DFT (r2SCAN) run on intermetallic ScZrAl (I4mm, tetragonal) (remark: without LO-TO splitting) finished: highest optical phonon frequency at Γ = 289 1/cm
hybrid DFT (HSE06) run on Y2SbTe (R-3m, rhombohedral) (remark: without LO-TO splitting) finished: highest optical phonon frequency at Γ = 181 1/cm
DFT-PBEsol run on hexagonal zinc telluride (P63mc, hexagonal), +3% biaxial (11-20) strain at constant perpendicular cell length (remark: without LO-TO splitting) finished: highest optical phonon frequency at Γ = 168 1/cm; vs observed: unstrained ZnTe (zinc blende, F-43m): highest zone-centre phonon 177 cm⁻¹ (single crystal, 300 K, off-resonance Raman)
DFT-PBEsol run on zinc lead oxide (Zn2PbO4) (Fd-3m, cubic) (remark: without LO-TO splitting) finished: highest optical phonon frequency at Γ = 592 1/cm
DFT-PBEsol run on intermetallic Zr2V3Ir (R-3m, rhombohedral) (remark: without LO-TO splitting) finished: highest optical phonon frequency at Γ = 348 1/cm
DFT (r2SCAN) run on intermetallic RuCoAl (Cmcm, orthorhombic), +0.8% equibiaxial strain in (001) (remark: without LO-TO splitting) finished: highest optical phonon frequency at Γ = 418 1/cm
DFT (r2SCAN) run on In3Al3P2Sb4 (P3m1, trigonal) (remark: without LO-TO splitting) finished: highest optical phonon frequency at Γ = 416 1/cm
EAM (force field) run on intermetallic Pd5Ag3 (Cmmm, orthorhombic), +1.6% strain along [010], no Poisson relaxation (remark: without LO-TO splitting) finished: highest optical phonon frequency at Γ = 195 1/cm
hybrid DFT (HSE06) run on η-Ti3N2, pressurized to 4.5 GPa (remark: without LO-TO splitting) finished: highest optical phonon frequency at Γ = 586 1/cm
hybrid DFT (HSE06) run on Co5Li (P4/mmm) (remark: without LO-TO splitting) finished: highest optical phonon frequency at Γ = 374 1/cm
PET-OMat-S (machine-learned potential) run on Mn4Fe2GeSi (P-4m2, tetragonal), pressurized to 4 GPa (remark: without LO-TO splitting) finished: highest optical phonon frequency at Γ = 364 1/cm
DFT-PBEsol run on LiMgBO3 (P-1) (remark: without LO-TO splitting) finished: highest optical phonon frequency at Γ = 1258 1/cm